DFT results

At the WC level, Li2SrSe2 (P-3m1) shows a second-order elastic constant C$_{13}$ of 23.67 GPa, a second-order elastic constant C$_{33}$ of 76.76 GPa, a second-order elastic constant C$_{44}$ of 29.53 GPa, a Poisson's ratio (Voigt–Reuss–Hill average) of 0.220, a longitudinal sound velocity v$_{l}$ (polycrystalline) of 4.441 km s⁻¹ and a transverse acoustic velocity v$_{T}$ in polycrystalline form of 2.660 km s⁻¹.

According to r²SCAN+D3(BJ)-ATM, C$_{10}$Br$_{8}$N$_{2}$ (P2$_{1}$/c) (1 GPa) has a CBM effective mass of 2.10 m_0.

At the vdW-DF level, Mg2Zn5O7 (Imm2) (Imm2 order with 48% unlike pairs) shows a calculated E$_{g}$ (direct) of 1.527 eV.

According to DFT (PBEsol), In$_{4}$ZnPd (P4/mmm) has an average volume per atom of 22.0 Å³/atom.

According to hybrid DFT (HSE06), tetragonal WMnBa2O6 (I4/mmm, #139) (remark: not the ground state) has a net spin moment of 0.50 μB per atom.

At the hybrid DFT (HSE06) level, Hf$_{3}$KO$_{2}$ (Immm) shows an average volume per atom of 17.8 Å³/atom.

At the PBEsol+DMFT level, Co$_{2}$MnGe (Fm-3m) (+1.6% (001) biaxial strain) shows a maximum long-time d-shell magnetic moment in the paramagnetic phase of 3.420 μ_B and a largest instantaneous d-shell magnetic moment of 3.597 μ_B.

At the PET-OMat-S (machine-learned potential) level, ZnNiC$_{4}$N$_{4}$ (P4$_{2}$/mcm) shows an enthalpy of formation of 0.14 eV/atom.

At the MS2 level, MnIn$_{3}$Cd$_{2}$S$_{8}$ (R-3m) shows a net spin moment of 0.29 μB per atom.

According to DFT (r2SCAN), PtMn (P4/mmm) (+1% biaxial strain in the (100) plane) has a calculated energy band gap of 0.00 eV. Measurements on unstrained PtMn (P4/mmm) find a band gap of 0 eV (metallic, no gap).

At the DFT (PBEsol) level, MnRb$_{2}$Br$_{4}$ (Fmmm) ([001] axis strained uniaxially by +1%) shows an average volume per atom of 33.2 Å³/atom.

At the rSCAN level, SrNi2O6 (P-31m) (on the lattice of SrPt2O6) shows a net spin moment of 0.22 μB per atom.

According to rev-vdW-DF2, TaLaO$_{4}$ (Pbca) ((001) in-plane biaxial strain of +2.4%, no out-of-plane cell relaxation) has a CBM effective mass of 0.80 m_0.

According to DFT (r2SCAN), double perovskite InKCs$_{2}$F$_{6}$ has an isotropic shear modulus μ (Hill approximation) of 18.28 GPa, a Young's modulus (Voigt–Reuss–Hill average) of 47.20 GPa, a second-order elastic constant C$_{11}$ of 77.99 GPa, a second-order elastic constant C$_{12}$ of 17.36 GPa and a second-order elastic constant C$_{44}$ of 12.87 GPa.

At the hybrid DFT (HSE06) level, Sc4RuNi (I422) (at 4 GPa) shows a K$_{0}$ of 110 GPa.

According to DFT (PBEsol), Zn$_{3}$Mg$_{4}$O$_{7}$ (R-3m) (-3% (0001) biaxial strain) has a calculated E$_{g}$ (direct) of 2.470 eV.